Cd3S2Se (P63mc) by r2SCAN (remark: doubtful) → κ_ph(300 K) perpendicular to the c axis 8.876 W/mK
Al5PAs2Sb2 (Imm2) by r2SCAN → formation energy per atom -0.47 eV/atom
BaSeI (Immm), in the BaTeI lattice by HSE06 → calculated band gap 3.06 eV
Na3Sr3AsSb2 (P-62m), under 6 GPa pressure by PBEsol (remark: without LO-TO splitting) → highest optical phonon frequency at Γ 243 cm-1
alpha-cristobalite GeO2 (P41212) by PBEsol0 → calculated band gap 6.13 eV [experiment: GeO2 (rutile, P42/mnm): band gap 4.68 eV]
monoclinic Y2O3 (C2/m), shear strain of +1.12% between the [100] and [010] directions by r2SCAN → elastic strain energy 0.536 meV per atom, shear stress 1.115 GPa
TaRu5Si4 (P4/mmm), +1.5% (110) biaxial strain by r2SCAN → calculated band gap 0.00 eV
InAl3SbAs3 (P3m1), +1.5% (10-10) biaxial strain by PET-OMat-S (machine-learned potential) → lowest optical phonon frequency at Γ (imaginary shown as negative) 38.62 cm-1
TiAg5 (P-62m) by HSE06 → DOS within ~0.2 eV of E_F 0.631 states/eV per atom
NiAs-type AuSn by HSE06 → cell volume per atom 23.0 Å^3/atom [experiment: volume 22.35 Å³/atom (diffraction)]
L10 CrPt by r2SCAN → DOS within ~0.4 eV of E_F 1.107 states/eV per atom, frequency of the highest optical mode at Γ in the computed cell 261.4 cm-1, maximum site-projected spin moment 2.970 Bohr magnetons [experiment: CrPt (CuAu (L1_0) type, P4/mmm): ordered moment 2.24 μB (for Cr, 298 K, neutron diffraction)]
KRbLaYTe4 (P2/m), -0.8% (001) biaxial strain by PET-OMat-S (machine-learned potential) → lowest optical phonon frequency at Γ (imaginary shown as negative) 42.51 cm-1
Hf3Se (Cmcm) by r2SCAN → cell volume per atom 20.0 Å^3/atom
SnSiO4 (Cmmm) by PET-OMAD-S+D3(BJ) (machine-learned potential) → cell volume per atom 9.8 Å^3/atom
HgAu2ZnGa (P3m1) by HSE03 → DOS within ~0.2 eV of E_F 0.242 states/eV per atom
PdTe (R3m) by HSEsol → DOS within ~0.2 eV of E_F 0.352 states/eV per atom